First-principles data

At the hybrid DFT (HSE06) level, Ca3W2As6 (I4/mmm) shows a density of states within about 0.4 eV of the Fermi level of 0.463 states/eV per atom.

At the r2SCAN+rVV10 level, NaMnCl3 (R-3) shows a largest spin moment on one atom of 4.585 μB.

According to optPBE-vdW, Ba4Ge3O10 (I4/mmm) (-0.75% strain applied along the [110] axis) has a volume of 13.6 Å³/atom.

At the MS-B86bl level, Y4SbS3 (Cmmm) shows a formation energy of -1.76 eV/atom.

According to PET-OMAD-S (machine-learned potential), zirconium orthogermanate (ZrGeO4) (I4_1/a) has a volume of 10.4 Å³/atom. When it is measured, the volume is 10.41 Å³/atom (diffraction).

At the RPA@r2SCAN level, MoAsP (Pmn2_1) shows an energy of mixing from MoAs2 and MoP2 in the P-6m2 structure of 13.11 meV/atom.

According to DFT (r2SCAN), purple plague (AuAl2) (Fm-3m) ((111) biaxial strain, ε = -0.5%) (remark: without LO-TO splitting) has a highest zone-center phonon frequency of 266 cm-1.

At the DFT (r2SCAN) level, MgTaPt2 (P4/mmm) shows a volume of 15.8 Å³/atom.

At the WC level, ordered Sn0.125Ge0.125Si0.75 (P3m1) shows a density of states within about 0.2 eV of the Fermi level of 0.095 states/eV per atom.

At the rev-vdW-DF2 level, SrAg2GaIn (Imm2) shows a density of states within about 0.2 eV of the Fermi level of 0.501 states/eV per atom.

According to HISS+SOC, AlLa2Y (P4mm) has a calculated band gap of 0.00 eV.

At the DFT (PBEsol) level, Zr2BiSb (R3m) (-2.25% strain along [0001], no Poisson relaxation) (remark: without LO-TO splitting) shows a highest zone-center phonon frequency of 229 cm-1.

According to r2SCAN+D3(BJ), ordered Sc0.4In0.2Al0.4N (R3m) has a calculated smallest direct gap of 2.075 eV.

At the DFT (PBEsol) level, Ga5C3N (P6_3mc) (constrained to the Al5C3N lattice) (remark: doubtful) shows a static dielectric constant of 21.4.

At the hybrid DFT (HSE06) level, NbTa2Mo (F-43m) (remark: without LO-TO splitting) shows a highest zone-center phonon frequency of 217 cm-1.

At the DFT (PBEsol) level, La2Rh2Ag (P2/m) (+1.2% biaxial strain in the (001) plane) (remark: doubtful: it relaxed to a cell whose proportions differ from the given one's by over 8%) shows a density of states within about 0.2 eV of the Fermi level of 0.677 states/eV per atom, an energy relative to the unstrained cell of 2.887 meV/atom and a mean in-plane stress, positive in tension of 1.594 GPa.